Simulation summary

Formula, Space group, Case, Theory, Result, experiment
GeSn2SiO8, Cmm2, -, DD-PBE0, calculated Eg^dir 3.969 eV, -
MgCd₃Zn₃Se₇, R3m, -, hybrid DFT (HSE06), calculated Eg^dir 1.857 eV, -
TaNS, C2/m, -, hybrid DFT (HSE06), calculated Eg^dir 2.567 eV, -
RuAsSe, P2₁/c, -, CAM-B3LYP, calculated Eg^dir 4.251 eV, -
K3AuC4N4, R3c, -, DFT (r2SCAN), calculated Eg^dir 4.783 eV, -
GaSbSSe₃, P1, -, DSH, calculated Eg^dir 2.744 eV, -
CaPbTe2, P4/mmm, on the lattice of CaSnTe2, DFT (LDA), calculated Eg^dir 0.907 eV, -
2H-SiC, -, -, hybrid DFT (HSE06), calculated Eg^dir 5.117 eV, "SiC (3C, F-43m): smallest direct gap 6.0 eV (298 K)"
RbCsZnO2, I4mm, -, hybrid DFT (HSE06), calculated Eg^dir 3.371 eV, -
HfZr₂TiO₈, I-42m, +2% (001) biaxial strain, hybrid DFT (HSE06), calculated Eg^dir 5.195 eV; elastic strain energy 14.13 meV per atom; half-trace of the in-plane stress tensor (compression negative) 10.07 GPa, -
TiS₂, I4/m, -, DFT (r2SCAN), calculated Eg^dir 0.624 eV, -
Ga₅AgS₈, F-43m, -, TASK, calculated Eg^dir 1.100 eV, -
MgCd₂ZnTe₄, R3m, -, PBE0, calculated Eg^dir 2.384 eV, -
GaAl₂P₂Sb, I-4m2, -, MS2, calculated Eg^dir 1.457 eV, -
Ga₅PAs₃Sb, R3m, -, hybrid DFT (HSE06), calculated Eg^dir 0.422 eV, -
MgZn2O3, I4/mmm, +0.8% biaxial strain in the (001) plane, DFT (r2SCAN), calculated Eg^dir 3.377 eV, "MgZn2O3 (alloy, P63mc): band gap 3.99 eV (film, optical transmission)"